DFT results

1. μ-Ta7Fe6: r²SCAN, from the optical spectrum Drude plasma energy ħω_p 2.34 eV
2. monoclinic Li2TiTeO6 [P2/c, No. 13]: HSE net spin moment 0.0 Bohr magnetons per atom
3. MgBeSn2P4 [I-4]: derived from AMSET without the carriers' screening of phonons (r²SCAN's bands fitted to HSE06's, with spin-orbit coupling), and from the phonons' Boltzmann equation (r²SCAN) dimensionless figure of merit at 600 K, optimized over hole concentration, with the phonon thermal conductivity scaled from 300 K 0.19
4. hexagonal La2O3 [P-3m1, No. 164]: DD-r²SCANH with spin-orbit coupling minimum direct energy gap less the fundamental gap with the dielectric-dependent hybrid DD-r²SCANH 0.13 eV
5. hexagonal MnFeAs [P-62m, No. 189]: r²SCAN G 48 GPa, Young's modulus of elasticity 121 GPa
6. orthorhombic SrZn2O3 [Cmc21, No. 36]: r²SCAN bulk modulus K 113 GPa
7. HfPS [Immm]: r²SCAN phonon mean free path at 50% cumulative lattice thermal conductivity at 300 K (BTE, r2SCAN) 73.0 nm, four-phonon scattering fraction for heat-carrying modes at 300 K from the Boltzmann transport equation with r2SCAN 4.3 %
8. cubic Rb2PbCl6 [Fm-3m, No. 225]: HSE computed minimum direct energy gap 2.39 eV
9. trigonal LiRhTe2 [P-3m1, No. 164]: r²SCAN, intrinsic part, bands filled at 300 K σ_SH (r2SCAN, spin ∥ spin current) 38 ħ/e S/cm, spin-Hall conductivity (SHC) at the r²SCAN level 36 ħ/e S/cm
10. cubic CuAl5Se8 [F-43m, No. 216]: HSEsol formation energy from the elements -0.9 eV per atom
11. pyrochlore Y2Ge2O7 [Fd-3m]: Boltzmann equation in r²SCAN off-diagonal share of the lattice thermal conductivity at 300 K from r2SCAN Boltzmann transport 7.67 %, κ_L,max/κ_L,min at 300 K (r2SCAN, BTE) 1.00, κ_lat along the lowest-conductivity axis (T = 300 K, BTE, r²SCAN) 7.61 W/(m·K), mode-averaged phonon linewidth normalized by frequency at 300 K with the r2SCAN meta-GGA 2.3 %, average κ_L at 300 K (BTE, r2SCAN) 7.61 W/(m·K)
12. orthorhombic ZnCrO4 [Cmcm, No. 63]: HSE computed band-gap energy 3.4 eV
13. cubic LiAu3 [Pm-3m, No. 221]: G0W0 from r²SCAN hot-electron lifetime at 2 eV (G0W0) 11.9 fs, mean free path for inelastic scattering of 2 eV electrons at the G0W0 level 17.3 nm, mean free path for inelastic scattering of 5 eV electrons at the G0W0 level 3.7 nm, G0W0 hole lifetime at 2 eV 21.6 fs, hole λ_inel (2 eV, G₀W₀) 9.0 nm
14. Li4Ba3Sn8 [C2/m]: r²SCAN net spin moment 0.0 Bohr magnetons per atom
15. kesterite-type Cu2ZnGeS4: HSE computed band-gap energy 1.9 eV [experiment: band gap 2.11 eV (10 K, optical transmission)]
16. trigonal Tl4Nb2O7 [P-3m1, No. 164]: r²SCAN net spin moment 0.0 Bohr magnetons per atom
17. CaCdPb [P-62m], (11-20) surface: r²SCAN surface energy γ 0.7 J m-2
18. wolframite-type NiWO4: HSE06, of the electrons alone, at long wavelengths refractive index 2.209, optical birefringence 0.125
19. rhombohedral Sr4IrO6 [R-3c, No. 167]: HSE06 with independent particles electronic contribution to the relative permittivity from HSE06 bands at the independent-particle level 4.34, HSE06 absorption coefficient at 193 nm 41.95 per μm
20. rhombohedral Mg3MoO6 [R3, No. 146]: r²SCANh cell volume per atom 10 A^3/atom
21. C15 ZrFe2 (210) [Fd-3m, No. 227]: r²SCAN surface energy γ 2.5 J m-2
22. A15 V3Sb [Pm-3n, No. 223]: r²SCAN ρ 7.69 g/cm^3, D(E_F) 0.43 per eV per atom
23. monoclinic PdV2O6 [C2/c, No. 15]: r²SCAN+U ρ 4.03 g/cm^3, ΔE vs. competing phases 24 meV atom⁻¹
24. tetragonal Ho4H9 [I4/mmm, No. 139]: r²SCAN phonon-limited resistivity at 300 K along the most conductive direction (r2SCAN) 32.56 μΩ·cm